Simulation summary

formula & space group & theory & compressional wave speed in the polycrystal [km/s] & S-wave velocity V$_S$ of the polycrystalline aggregate [km/s] & Debye temperature θ$_D$ calculated from elastic constants [K] & lab value \\
\hline
CsKSr2Cl6 & Immm & r2SCAN+rVV10, from the elastic constants & 3.65 & 1.82 & 186 & - \\
monoclinic La$_3$SbSe$_3$ & C2 & r2SCAN+rVV10, from the elastic constants & 4.14 & 2.33 & 253 & - \\
tetragonal lanthanum nickel germanide LaNi$_2$Ge$_2$ & I4/mmm & r2SCAN+rVV10, from the elastic constants & 4.74 & 2.33 & 298 & Debye temperature = 297 K (ThCr2Si2-type body-centred tetragonal, ceramic, calorimetric, low-temperature heat capacity) \\
orthorhombic UBN & Cmcm & r2SCAN, from the elastic constants & 5.61 & 3.45 & 495 & - \\
tetragonal CuGaSiSe$_4$ & I-4 & r2SCAN+rVV10, from the elastic constants & 4.29 & 2.49 & 289 & - \\
tetragonal Zr$_3$O$_4$S$_2$ & I4/mmm & r2SCAN, from the elastic constants & 7.65 & 4.25 & 599 & - \\
monoclinic calcium manganese oxide Ca$_2$MnO$_3$ & C2/m & r2SCAN+U, from the elastic constants & 7.53 & 4.27 & 604 & - \\
tetragonal Mg-Pd compound MgPd & P4/mmm & r2SCAN, from the elastic constants & 4.75 & 2.35 & 311 & - \\
cubic Hf-Ta-Co compound HfTaCo$_2$ & Fm-3m & PBEsol, from the elastic constants & 4.46 & 2.00 & 275 & - \\
monoclinic sodium manganese aluminum oxide NaMn$_2$AlO$_6$ & C2/m & r2SCAN+rVV10, from the elastic constants & 6.30 & 3.66 & 449 & - \\
triclinic yttrium zirconium silicide Y$_3$Zr$_7$Si$_8$ & P1 & r2SCAN, from the elastic constants & 6.50 & 3.83 & 466 & - \\
monoclinic sodium hydroselenide & Cc & r2SCAN, from the elastic constants & 2.58 & 1.05 & 101 & - \\
LaRu2As2 & I4/mmm & PBE, from the elastic constants & 4.50 & 2.48 & 298 & - \\
monoclinic rubidium lutetium tantalum oxide RbLu$_2$TaO$_6$ & P2$_1$ & PBEsol, from the elastic constants & 5.19 & 2.89 & 405 & - \\